Task: estimate the DFT (PBEsol) result for Pb2SSe (space group R-3m).
Answer: lowest optical phonon at the zone centre (negative if imaginary) 54.59 cm⁻¹

Q: What does PET-OMAD-S (machine-learned potential) give for NaMoSO (space group R3m)?
A: The lowest optical phonon at the zone centre (negative if imaginary) is 165.4 cm⁻¹.

Q: What does PET-OMat-S+D3(BJ) (machine-learned potential) give for Li8PbO6 (space group R-3)?
A: The lowest optical phonon at the zone centre (negative if imaginary) is 168.1 cm⁻¹.

Q: What does GFN1-xTB (tight binding) give for Ge3Si5 (space group P3m1) (-1% biaxial strain in the (0001) plane)?
A: The lowest optical phonon at the zone centre (negative if imaginary) is 53.09 cm⁻¹.

Q: What does DFT (PBEsol) give for Al2Ru (space group P-3m1) (cell parameters taken from Al2Cu)?
A: The lowest optical phonon at the zone centre (negative if imaginary) is 179.9 cm⁻¹.

Task: estimate the SevenNet-0+D3(BJ) (machine-learned potential) result for W2S3Se (space group P-3m1) (+2.4% equibiaxial strain in (0001), other strain components zero).
Answer: lowest optical phonon at the zone centre (negative if imaginary) 11.94 cm⁻¹

Task: estimate the revPBE result for GaInAsSb (space group R3m).
Answer: lowest optical phonon at the zone centre (negative if imaginary) 45.15 cm⁻¹

Task: estimate the MACE-MPA-0 (machine-learned potential) result for CsRbI2 (space group P-3m1).
Answer: lowest optical phonon at the zone centre (negative if imaginary) 40.10 cm⁻¹

Q: What does PET-MAD-S 1.6 (machine-learned potential) give for In4AsN3 (space group P-43m) (+1.5% axial strain in the [111] direction)?
A: The lowest optical phonon at the zone centre (negative if imaginary) is 90.01 cm⁻¹.

Task: estimate the DFT-LDA result for titanium disulfide (space group P-3m1).
Answer: lowest optical phonon at the zone centre (negative if imaginary) 176.5 cm⁻¹

Task: estimate the MACE-MPA-0 (machine-learned potential) result for SrCaO2 (space group P-6m2).
Answer: lowest optical phonon at the zone centre (negative if imaginary) 133.7 cm⁻¹

Task: estimate the PET-OMat-S (machine-learned potential) result for Al2AsSb (space group R3m) (-1.5% biaxial strain parallel to (0001)).
Answer: lowest optical phonon at the zone centre (negative if imaginary) 58.00 cm⁻¹

Task: estimate the DFT (PBEsol) result for iridium triantimonide (space group Im-3).
Answer: lowest optical phonon at the zone centre (negative if imaginary) 80.42 cm⁻¹

Q: What does r2SCAN meta-GGA give for Ba2LaTaO6 (space group R-3) (+4.5% biaxial strain parallel to (0001))?
A: The lowest optical phonon at the zone centre (negative if imaginary) is 74.17 cm⁻¹.

Task: estimate the CHGNet 0.3.0 (machine-learned potential) result for LaGa2 (space group P6/mmm).
Answer: lowest optical phonon at the zone centre (negative if imaginary) 30.62 cm⁻¹

Q: What does DFT-LDA give for Al2AsBi (space group P3m1)?
A: The lowest optical phonon at the zone centre (negative if imaginary) is 45.44 cm⁻¹.

Task: estimate the DFT (PBEsol) result for NaCuSe (space group P4/nmm) (-1.2% uniaxial strain along [110]).
Answer: lowest optical phonon at the zone centre (negative if imaginary) 48.42 cm⁻¹

Task: estimate the SevenNet-0 (machine-learned potential) result for TiC2O6 (space group C222).
Answer: lowest optical phonon at the zone centre (negative if imaginary) -157.2 cm⁻¹

Task: estimate the PET-OMat-S (machine-learned potential) result for a freestanding sheet of SnSb2Te4 (under an in-plane biaxial strain of +0.8%).
Answer: lowest optical phonon at the zone centre (negative if imaginary) 29.77 cm⁻¹

Task: estimate the PET-MAD-S 1.6 (machine-learned potential) result for anatase (titanium dioxide) (+1% biaxial strain parallel to (001)).
Answer: lowest optical phonon at the zone centre (negative if imaginary) 97.10 cm⁻¹

Task: estimate the r2SCAN meta-GGA result for gallium phosphide (+1% axial strain in the [110] direction).
Answer: lowest optical phonon at the zone centre (negative if imaginary) 355.4 cm⁻¹

Q: What does PET-MAD-S 1.6 (machine-learned potential) give for Sr2TlAsI2 (space group P-6m2)?
A: The lowest optical phonon at the zone centre (negative if imaginary) is 33.64 cm⁻¹.

Q: What does DFT (PBEsol) give for GaAlSb2 (space group P3m1)?
A: The lowest optical phonon at the zone centre (negative if imaginary) is 41.22 cm⁻¹.

Task: estimate the DFT (PBEsol) result for Ge (space group I4/mmm).
Answer: lowest optical phonon at the zone centre (negative if imaginary) 68.15 cm⁻¹

Q: What does PET-OMat-S (machine-learned potential) give for PbSi3CGe3 (space group R3m)?
A: The lowest optical phonon at the zone centre (negative if imaginary) is 53.07 cm⁻¹.

Q: What does MACE-MPA-0 (machine-learned potential) give for Li2Pd3SSe8 (space group R-3m)?
A: The lowest optical phonon at the zone centre (negative if imaginary) is 65.04 cm⁻¹.

Q: What does SevenNet-l3i5 (machine-learned potential) give for YSc4Al2N7 (space group I4mm)?
A: The lowest optical phonon at the zone centre (negative if imaginary) is -236.8 cm⁻¹.

Q: What does PET-MAD-S 1.6 (machine-learned potential) give for InBN2 (space group P-4m2) (+1% uniaxial strain along [110])?
A: The lowest optical phonon at the zone centre (negative if imaginary) is 242.4 cm⁻¹.

Q: What does PBE+D3(BJ) give for zincblende beryllium selenide (-3.6% axial strain in the [111] direction)?
A: The lowest optical phonon at the zone centre (negative if imaginary) is 527.1 cm⁻¹, the mean electronic relative permittivity is 6.110, the long-wavelength refractive index (mean over directions) is 2.472 and the birefringence (extraordinary less ordinary index) is -0.027.
When unstrained BeSe (F-43m) is measured, the electronic permittivity is 6.1.

Q: What does DFT (PBEsol) give for CdZn2Te3 (space group P63mc)?
A: The lowest optical phonon at the zone centre (negative if imaginary) is 21.32 cm⁻¹.

Task: estimate the MEAM (force field) result for CoNiAl2 (space group P4/mmm) (at 8 gigapascals) (remark: doubtful: it relaxed to a cell whose proportions differ from the given one's by over 8%).
Answer: lowest optical phonon at the zone centre (negative if imaginary) 155.5 cm⁻¹

Task: estimate the r²SCAN+rVV10 result for 2H-tungsten diselenide.
Answer: lowest optical phonon at the zone centre (negative if imaginary) 19.92 cm⁻¹